DFT results

Rb3CdFe2F9 [No. 5] / r2SCAN+U / convex hull distance ΔE_hull 1 meV/atom / crystallographic density Dx 4.69 g/cm^3
Y2SbSe [No. 59] / r2SCAN+rVV10 / D(EF) with spin-orbit interaction 0.33 per eV per atom
RhPt2Au [P4/mmm] / DFT (r2SCAN) / D(EF) 0.78 per eV per atom
Au8Zn5Ga [No. 82] / DFT (r2SCAN) / L* (CIELAB colour) 94 / a* 0.00 / b* value 3 / chroma C* 3
Sc2IrCuIn4 [No. 38] / DFT (r2SCAN) / mean net atomic charge of Sc from Bader analysis 1.55 e / mean net atomic charge of Ir from Bader analysis -1.78 e / mean net atomic charge of Cu from Bader analysis -0.86 e / mean net atomic charge of In from Bader analysis -0.11 e
Hf8Sb2As [No. 12] / DFT (r2SCAN) / number of electrons in occupied 4s states per As atom 1.5 / occupied As 4s band center relative to the Fermi level -11.85 eV / number of electrons in occupied 4p states per As atom 3.8 / occupied As 4p band center relative to the Fermi level -3.88 eV
CaRh4Ge2 [P42/mnm] / DFT (r2SCAN) / electric field gradient Vzz at Ge 6.93 ×10²¹ V/m² / η of the EFG at Ge 0.21 / abs(CQ) for Ge 32.9 MHz / highest nuclear quadrupole resonance frequency of germanium 5.45 MHz
BaSeO3 [No. 62] / DFT (r2SCAN) / K/G 1.88 / longitudinal wave velocity 4.09 km/s / speed of sound (transverse waves) 2.28 km/s / average sound velocity 2.54 km/s / Debye characteristic temperature 291 K / minimum lattice thermal conductivity κ_min 0.71 W/m·K
Sr3Al4Si2 [No. 12] / DFT (r2SCAN) / number of electrons in occupied 3p states per Al atom 2.6 / occupied Al 3p band center relative to the Fermi level -2.44 eV / number of electrons in occupied 3p states per Si atom 3.5 / occupied Si 3p band center relative to the Fermi level -2.73 eV
CsSn2VBr8 [P-1] / r2SCAN+U+rVV10 shifted to the HSE06 gap / calculated energy difference ΔE (absorption onset minus band gap) 0.17 eV / energy at which direct absorption first reaches 10 per micrometre 4.29 eV / α_dir(589 nm) 5.8 per μm / photovoltaic efficiency limit of a 0.5 μm film from direct optical transitions 17.0 %
Ca3Cu4Zn4 [No. 217] / DFT (r2SCAN) / number of electrons in occupied 3d states per Cu atom 9.8 / occupied Cu 3d band center relative to the Fermi level -3.22 eV / number of electrons in occupied 3d states per Zn atom 10 / occupied Zn 3d band center relative to the Fermi level -7.37 eV
LiMo3O4(PO4)3 [No. 2] / r2SCAN+U / V/N 12.8 Å3/atom; vs lab value: volume = 12.80 Å³/atom (diffraction)
TaRhIr2 [No. 123] / DFT (r2SCAN) / modulus of rigidity (G) 207 GPa / tensile modulus 513 GPa / lateral contraction ratio ν 0.24 / crystallographic density Dx 18.9 g/cm^3 / K 330 GPa / universal anisotropy factor AU 0.28
La3Mg3PdIn2 [P-62m] / DFT (r2SCAN) / compression modulus 51 GPa
SrCa7Mn5Ti3O23 [No. 1] / r2SCAN+U / mean net atomic charge of Sr from Bader analysis 1.61 e / mean net atomic charge of Ca from Bader analysis 1.60 e / mean net atomic charge of Mn from Bader analysis 1.92 e / mean net atomic charge of Ti from Bader analysis 2.34 e / mean net atomic charge of O from Bader analysis -1.28 e
Cs2PaI6 [No. 225] / hybrid DFT (HSE06) / calculated direct gap Eg^dir 3.16 eV
SrCa2Sn3Te6 [No. 12] / r2SCAN+rVV10 / calculated bandgap 1.36 eV
Ta2V3B2 [No. 12] / DFT (r2SCAN) / Im ε_inter at ħω = 3 eV 20 / Im ε_inter at ħω = 5 eV 12
MnPtCr2O8 [No. 65] / r2SCAN+U / stiffness matrix element C11 552 GPa / stiffness matrix element C12 38.7 GPa / stiffness matrix element C13 152 GPa / stiffness matrix element C22 449 GPa / stiffness matrix element C23 166 GPa / stiffness matrix element C33 486 GPa
SrZn2GaSi [No. 107] / DFT (r2SCAN) / abs(CQ) for Zn 10.6 MHz / highest nuclear quadrupole resonance frequency of zinc 3.15 MHz / electric field gradient Vzz at Ga -0.71 ×10²¹ V/m² / η of the EFG at Ga 0.00 / abs(CQ) for Ga 2.95 MHz / highest nuclear quadrupole resonance frequency of gallium 1.48 MHz
Ba2MnO4 [Pnma] / r2SCAN+U / electric field gradient Vzz at Mn -9.82 ×10²¹ V/m² / η of the EFG at Mn 0.57 / abs(CQ) for Mn 78.3 MHz / highest nuclear quadrupole resonance frequency of manganese 22.2 MHz
Ba2CdAmO6 [No. 225] / DFT (r2SCAN) / separation of the two highest valence bands in the VBM spin channel 0.00 eV
La6SnAs4 [No. 63] / r2SCAN+rVV10 / ΔEf -1.53 eV atom⁻¹
LaRuIn [No. 12] / DFT (r2SCAN) / La 5d projected DOS at the Fermi level (states/eV per La atom) 0.33 / La 4f projected DOS at the Fermi level (states/eV per La atom) 0.084 / Ru 4d projected DOS at the Fermi level (states/eV per Ru atom) 0.76 / In 5s projected DOS at the Fermi level (states/eV per In atom) 0.036 / In 5p projected DOS at the Fermi level (states/eV per In atom) 0.55